DFT results

With r2SCAN+rVV10, we obtain for Cs3Dy3ZrS8 in R-3m an atomic volume of 29.4 Å³ per atom.

Calculations on NaAg2YBr6 in R3 with r2SCAN+rVV10 yield an atomic volume of 28.6 Å³ per atom.

Calculations on Cr5Ga in Cmmm with r2SCAN yield an atomic volume of 13.3 Å³ per atom.

Calculations on Rb2PbPuSe4 in P2/m with r2SCAN+rVV10 yield an atomic volume of 32.0 Å³ per atom.

With r2SCAN, we obtain for YScNi in C2/m an atomic volume of 22.2 Å³ per atom.

With r2SCAN+U+rVV10, we obtain for Tl5FeCl8 in F-43m an atomic volume of 34.5 Å³ per atom.

Calculations on Y2Au5Al3 in Cmc21 with r2SCAN yield an atomic volume of 19.2 Å³ per atom.

With r2SCAN+rVV10, we obtain for Fr2TlInCl6 in Fm-3m an atomic volume of 33.4 Å³ per atom.

Calculations on SrPd3Sb in Imma with r2SCAN yield an atomic volume of 22.7 Å³ per atom.

Calculations on Sr2Co2O5 in Cm with r2SCAN+U yield an atomic volume of 13.9 Å³ per atom. Experiment gives Sr2Co2O5 (Ima2) a volume of 13.36 Å³/atom (diffraction).

With r2SCAN+U+rVV10, we obtain for RbAgCuCl5 in C2/c an atomic volume of 25.9 Å³ per atom.

Calculations on Sr5LaTe6 in C2/m with r2SCAN+rVV10 yield an atomic volume of 36.2 Å³ per atom.